{"compound": "YSc2In2N5", "space_group": "Imm2, no. 44", "system": "biaxial ε_∥ = -0.8%, (001) plane", "method": "DFT (r2SCAN)", "strain-induced change in total energy [meV per atom]": 2.061, "average in-plane stress (σ_xx + σ_yy)/2 (tensile > 0) [GPa]": -3.332}
{"compound": "ordered NiGe0.25Si0.75", "space_group": "Pm, no. 6", "method": "PET-OMat-S (machine-learned potential)", "formation energy [eV/atom]": -0.4}
{"compound": "TiMoCu6", "space_group": "Pmm2", "method": "DFT (PBEsol)", "atomic volume [Å³/atom]": 12}
{"compound": "ordered Hf0.25Ti0.75Si2", "space_group": "Imm2, no. 44", "method": "DFT (PBE)", "formation energy [eV/atom]": -0.5}
{"compound": "CaH12O6Br2", "space_group": "P321", "system": "-1% uniaxial strain along [0001]", "method": "DFT (PBEsol)", "static k value": 8}
{"compound": "CdBeSSe", "space_group": "P3m1", "method": "GW (G₀W₀@PBE)", "calculated minimum direct band gap [eV]": 1.951}
{"compound": "Mn2Fe3", "space_group": "Fmmm, no. 69", "method": "PET-OMat-S (machine-learned potential)", "K_0 [GPa]": 151, "experimental value": "Mn2Fe3 (alloy, Fm-3m): bulk modulus = 123 GPa (293 K, ultrasonic pulse-echo overlap)"}
{"compound": "Ba3ZrNb2O9", "space_group": "P4/mmm, no. 123", "method": "MACE-MPA-0 (machine-learned potential)", "remark": "without LO-TO splitting", "highest-frequency Γ mode without LO–TO splitting [cm⁻¹]": 603}
{"compound": "ordered GaSe0.75S0.25", "space_group": "P3m1, no. 156", "method": "PBE+D3(BJ)", "crystallographic density D_x [g/cm3]": 4.814, "average nearest-neighbor distance [Å]": 2.436, "a-axis lattice constant [Å]": 3.727, "lattice parameter c [Å]": 15.71, "mean distance d_avg of the 4 nearest atoms from the Ga site [Å]": 2.444}
{"compound": "TaWMo2N4", "space_group": "Pmm2, no. 25", "method": "DFT (PBEsol)", "DOS within ~0.4 eV of E_F [states/eV per atom]": 0.470}
{"compound": "1T-hafnium disulphide", "space_group": "P-3m1, no. 164", "system": "-2% [1-100] uniaxial strain", "method": "MACE-MPA-0+D3(BJ) (machine-learned potential)", "atomic volume [Å³/atom]": 21}
{"compound": "ZrTi2NiSi4", "space_group": "Pmm2", "method": "PET-OMat-S (machine-learned potential)", "remark": "without LO-TO splitting", "highest-frequency Γ mode without LO–TO splitting [cm⁻¹]": 391}
{"compound": "ZnCdBi4O12", "space_group": "Pm", "system": "-0.8% biaxial strain in the (100) plane", "method": "PET-OMat-S+D3(BJ) (machine-learned potential)", "strain-induced change in total energy [meV per atom]": 0.960, "average in-plane stress (σ_xx + σ_yy)/2 (tensile > 0) [GPa]": -1.366}
{"compound": "Ga4TeSe2S", "space_group": "P3m1, no. 156", "system": "biaxial ε_∥ = -3.6%, (0001) plane", "method": "LDA (VWN)", "remark": "doubtful: the gap is so narrow that the bands may be crossed or inverted", "calculated bandgap energy [eV]": 0.1}
{"compound": "ZrMn6Sn6", "space_group": "P6/mmm, no. 191", "method": "DFT (r2SCAN)", "maximum spin magnetic moment on a single atom [μ_B]": 2.653, "experimental value": "ordered moment = 2.11 μB (powder, for Mn, 2 K, neutron diffraction)"}
{"compound": "TiSSe", "system": "free-standing 2D crystal, uniaxially strained in-plane by +1.5%, normal to a shortest lattice vector", "method": "DFT (r2SCAN)", "DOS within ~0.2 eV of E_F [states/eV per atom]": 0.106, "strain-induced change in total energy [meV per atom]": 1.190, "2D uniaxial stress σ (positive in tension) [N/m]": 1.058}